{"formula": "Ge6Se5Te", "sg": "C2/m", "case": "+1.5% uniaxial strain along [100]", "xc": "r²SCAN", "energy relative to the unstrained cell [meV/atom]": 1.000, "uniaxial stress, positive in tension [GPa]": 0.972}
{"formula": "Pd5Si", "sg": "C2/m", "xc": "r²SCAN", "calculated band gap [eV]": 0.00}
{"formula": "MoIr3Si5", "sg": "P3m1", "xc": "r²SCAN", "volume [Å³/atom]": 15.7}
{"formula": "FeB-type MnB", "sg": "Pnma", "case": "+1.5% uniaxial strain along [010]", "xc": "GGA-PBEsol", "volume [Å³/atom]": 8.1, "lab value": "unstrained MnB (Pnma): volume 8.58 Å³/atom (diffraction)"}
{"formula": "FeAgO4", "sg": "I-4", "case": "+1.6% biaxial strain in the (100) plane", "xc": "GGA-PBEsol", "volume [Å³/atom]": 14.7}
{"formula": "UFeS3", "sg": "Cmcm", "case": "+2.4% uniaxial strain along [001]", "xc": "r²SCAN", "remark": "doubtful: it relaxed to a cell whose proportions differ from the given one's by over 8%", "volume [Å³/atom]": 19.4}
{"formula": "SbOI3", "sg": "C2/m", "xc": "r2SCAN+D3(BJ)", "lattice constant a [Å]": 14.51, "lattice constant b [Å]": 3.924, "lattice constant c [Å]": 12.61, "density [g/cm³]": 5.469, "mean distance to the nearest neighbour [Å]": 2.504, "β of the conventional cell [°]": 118.7}
{"formula": "T′-phase La2CuO4", "case": "+0.8% biaxial strain in the (100) plane", "xc": "PBEsol+DMFT", "calculated band gap [eV]": 0.00}
{"formula": "CoNi2Si2", "sg": "I4/mmm", "xc": "GGA-PBEsol", "density of states within about 0.2 eV of the Fermi level [states/eV per atom]": 0.741, "spin polarisation near the Fermi level [%]": -9.43, "largest spin moment on one atom [μB]": 0.396}
{"formula": "CoSbTe", "sg": "Pmn21", "xc": "r²SCAN", "reflectance at 589 nm [%]": 52.22, "refractive index at 589 nm": 4.840, "extinction coefficient at 589 nm": 2.532, "refractive index at 193 nm": 1.341, "extinction coefficient at 193 nm": 2.130}
{"formula": "Hg2Zn3S5", "sg": "R3m", "case": "-1% uniaxial strain along [1-100]", "xc": "HSE", "calculated smallest direct gap [eV]": 1.586, "energy relative to the unstrained cell [meV/atom]": 0.462, "uniaxial stress, positive in tension [GPa]": -0.663}
{"formula": "Mo4Te7Se", "sg": "Cm", "case": "-3.6% biaxial strain in the (100) plane, other dimensions held", "xc": "rev-vdW-DF2", "calculated smallest direct gap [eV]": 0.757}
{"formula": "Mn6CAs2", "sg": "P-31m", "case": "at 10 GPa", "xc": "HSE", "density of states within about 0.2 eV of the Fermi level [states/eV per atom]": 0.344, "spin polarisation near the Fermi level [%]": -23.40, "largest spin moment on one atom [μB]": 3.588}
{"formula": "Au8Ag3", "sg": "C2/m", "xc": "vdW-DF-cx", "density of states within about 0.4 eV of the Fermi level [states/eV per atom]": 0.262}
{"formula": "Ni2AgCuIn8", "sg": "P422", "xc": "GGA-PBEsol", "bulk modulus [GPa]": 82}
{"formula": "AuCu", "sg": "Pm-3m", "xc": "rSCAN", "calculated band gap [eV]": 0.00}
{"formula": "ScAgCr2O8", "sg": "I-4m2", "xc": "HSE", "mean electron mass [m_e]": 1.25}
{"formula": "Sc3InGa2Al4N10", "sg": "C2", "xc": "PET-MAD-S 1.6 (machine-learned potential)", "volume [Å³/atom]": 12.2}
{"formula": "KCN", "sg": "R3m", "case": "at 5 GPa", "xc": "BLYP", "calculated smallest direct gap [eV]": 5.525}
{"formula": "Cd5ZnS4Te2", "sg": "P3m1", "xc": "Stillinger-Weber (force field)", "lowest optical phonon at the zone centre (negative if imaginary) [cm⁻¹]": 33.99}
{"formula": "MgTiCuGa", "sg": "Pmmm", "xc": "rMS-RPBEl", "energy of formation [eV/atom]": -0.22}
{"formula": "CuZnO2", "sg": "P3m1", "case": "+2% uniaxial strain along [1-100]", "xc": "DFT-LDA", "density of states within about 0.2 eV of the Fermi level [states/eV per atom]": 0.648, "mean Fermi velocity [10⁵ m/s]": 2.258, "energy relative to the unstrained cell [meV/atom]": 1.374, "uniaxial stress, positive in tension [GPa]": 2.029}
{"formula": "CsRbHg2SbP", "sg": "P-3m1", "xc": "PET-OMat-S (machine-learned potential)", "lowest optical phonon at the zone centre (negative if imaginary) [cm⁻¹]": 17.03}
{"formula": "GaBN2", "sg": "P-4m2", "case": "-1% uniaxial strain along [110]", "xc": "r²SCAN", "volume [Å³/atom]": 8.4}